| crystal | symmetry | case | theory | remark | E$_{vac}$ − E$_{VBM}$ [eV] | lab value |
|---|---|---|---|---|---|---|
| In5NAs4 | R3m | (11-20) surface, 4.2 Å film | GGA-PBE | - | 5.2 | - |
| HfZrO4 | Pmmn | (100) surface, 3.6 Å film | GGA-PBEsol | - | 6.2 | - |
| diamond-cubic germanium | - | (001)-oriented surface, H-terminated 5.7 Å slab | GGA-PBE | - | 5.1 | - |
| NaBiSSe | R3m | (11-20) surface, 8.3 Å film | GGA-PBEsol | - | 4.9 | - |
| InGaNAs | No. 156 | (11-20)-oriented surface, 5.4 Å thin film | RPBE | - | 4.6 | - |
| ZrS$_{2}$ (zirconium(IV) sulfide) | No. 186 | sheet, 3L | HSE06@PBE | doubtful | 6.9 | ZrS2 (P-3m1): ionisation energy = 6.9 eV (single crystal, (001) face, photoemission threshold) |
| Ga$_{2}$AlP$_{2}$Sb | No. 156 | (11-20)-oriented surface, 8.0 Å thin film | PBE+D3 | - | 4.9 | - |
| t-hafnium dioxide | - | (100)-oriented surface, 14.1 Å thin film | r²SCAN | - | 6.0 | - |
| beta-lead difluoride | - | (111)-oriented surface, 13.6 Å thin film | DFT-LDA | - | 6.9 | - |
| 4H-tin(IV) selenide | - | sheet, 3L | PBE+D3(BJ) | doubtful | 5.9 | - |
| sphalerite-type cadmium(II) telluride | - | (110)-oriented surface, 11.5 Å thin film | PBE0@PBE | - | 6.0 | ionisation energy = 5.79 eV (single crystal, (110) face, 1x1 surface) |
| BiSb$_{3}$Te$_{6}$ | No. 8 | sheet, 2L | HSE | - | 4.9 | - |